{"compound": "YV2Ga2", "space_group": "I4/mmm", "system": "at 20 GPa", "method": "r2SCAN+SOC", "density of states within about 0.2 eV of the Fermi energy [states/eV per atom]": 0.818}
{"compound": "B2 iron monoaluminide", "method": "AM05", "density of states within about 0.2 eV of the Fermi energy [states/eV per atom]": 1.115, "Fermi velocity averaged over the Fermi surface [10⁵ m/s]": 3.077, "spin polarization ratio near the Fermi energy [%]": -72.40, "maximum spin magnetic moment on a single atom [μ_B]": 0.750, "lab value": "ordered moment = 0 μB (for Fe)"}